DFT results

compound & symmetry & theory & computed VBM–CBM gap [eV] & experiment \\
\hline
trigonal NaLiGa₆Sn₂P₈ & P3m1, No. 156 & r2SCAN+rVV10 & 0.74 & - \\
CsHf3Sb5 & P6/mmm & DFT (r2SCAN) & 0.00 & - \\
hexagonal CuCrS₂ & P6₃mc, No. 186 & hybrid DFT (HSE06) & 1.59 & CuCrS2 (R3m): band gap 0.83 eV (nanostructure, UV-vis-NIR absorption) \\
tetragonal HgIn₂Te₄ & P4̄2m, No. 111 & G0W0 with spin-orbit coupling & 1.30 & HgIn2Te4 (phase not stated): band gap 0.9 eV (indirect) \\
hexagonal (SF₃)(BF₄) & P6₃mc, No. 186 & HSE06+D3 & 7.93 & - \\
orthorhombic BaCu₂O₄ & Fmmm, No. 69 & hybrid DFT (HSE06) & 2.72 & - \\
tetragonal AlGe₂As & I4̄2d, No. 122 & hybrid DFT (HSE06) & 0.83 & - \\
cubic Ba₂AgBi & Fm3̄m, No. 225 & hybrid DFT (HSE06) & 0.29 & - \\
MoSi2 & P6222 & DD-r2SCANH with spin-orbit coupling & 0.22 & - \\
trigonal Re₃H & P3̄1m, No. 162 & DFT (r2SCAN) & 0.00 & - \\
Mg2Si5O12 & Ima2 & hybrid DFT (HSE06) & 6.92 & - \\
monoclinic Y₄Cr₂TaSbO₁₄ & C2/m, No. 12 & r2SCAN+U & 1.99 & - \\
orthorhombic NiGaAl₂ & Pnma, No. 62 & DFT (r2SCAN) & 0.00 & - \\
monoclinic RaIn₄Te₇ & Pc, No. 7 & hybrid DFT (HSE06) & 1.79 & - \\
trigonal Al₂SbTe & P3̄m1, No. 164 & hybrid DFT (HSE06) & 1.11 & - \\
tetragonal TlAgZn₂As₂S₆ & I4̄2m, No. 121 & hybrid DFT (HSE06) & 2.18 & - \\